Calculated properties

Compound & Space group & Case & Method & Remark & Magnetic moment per atom [μB/atom] & lab value \\
\hline
FeMnNi2 & P4mm, #99 & - & DFT (PBE) & - & 1.01 & - \\
Co2FeNi3(110) slab & P4mm, #99 & 5.2 Å slab & DFT (PBEsol) & - & 1.42 & - \\
rhombohedral Cl3Cr & - & - & LAK & - & 0.75 & saturation moment per atom = 0.75 μB (rhombohedral low-temperature phase, in a saturating field, 2 K, magnetization) \\
L10 FeNi & P4/mmm, #123 & - & DFT (PBE) & - & 1.60 & Fe0.5Ni0.5 (alloy, Fm-3m): saturation moment per atom = 1.69 μB (experimental value quoted from Swartzendruber et al.) \\
rutile VO2 & P42/mnm & - & DFT (PBE) & - & 0.33 & - \\
Br3Cl3Ti2 & R3, #146 & nanosheet, 1-layer slab & PBE+D3(BJ) & - & 0.25 & - \\
CoFe & Cmme & - & DFT (PBEsol) & - & 2.10 & Fe0.5Co0.5 (Pm-3m): saturation moment per atom = 2.42 μB (magnetization) \\
AgCo(11-20) slab & R-3m, #166 & 4.0 Å slab & DFT (PBEsol) & - & 0.93 & - \\
B2 FeRh(110) slab & - & 8.4 Å slab & RPBE & - & 2.10 & - \\
FePt & - & (110)-oriented film, thickness ≈ 8 Å & DFT (PBEsol) & - & 1.68 & - \\
As2CdFeNa2 & P-4m2, #115 & - & DFT (PBEsol) & - & 0.58 & - \\
Ru2FeSi & Fm-3m & - & DFT (PBEsol) & - & 0.95 & - \\
CoCu & P63/mmc & (10-10) surface, 6.5 Å film & DFT (PBE) & - & 0.84 & - \\
MnNb2P2Ti & Pmn2_1, #31 & - & r2SCAN+rVV10 & - & 0.39 & - \\
BCoPt & Fmmm, #69 & - & DFT (PBEsol) & - & 0.34 & - \\
Co3Ni & P4/mmm, #123 & - & DFT (PBEsol) & - & 1.36 & - \\
CrCoS2Br2 & - & sheet & HSE03 & - & 0.50 & - \\
NiRh & P-6m2, #187 & - & DFT (PBEsol) & - & 0.72 & - \\
Al2Co3Fe & P-3m1, #164 & - & DFT (PBE) & - & 0.83 & - \\
B2FeNi & - & (010)-oriented film, thickness t ≈ 7 Å (ordered-cell indices), Co substitution at the outermost Fe sites & DFT (PBEsol) & - & 0.16 & - \\
Fe3Ni2 & - & (110)-oriented film, ≈8-Å-thick layer, film plane {321} in the underlying cubic frame, outermost Fe exchanged for Ru & DFT (PBEsol) & - & 1.47 & - \\
NiAs-type CrTe(11-20) slab & - & 8.1 Å slab & DFT (PBE) & - & 1.88 & - \\
CoF4Li & P2_1/c, #14 & - & WC & not the ground state & 0.67 & - \\
Co3Ta & - & (0001)-oriented film, approx. thickness 10 Å, Al instead of the outermost Co & DFT (r2SCAN) & - & 0.19 & - \\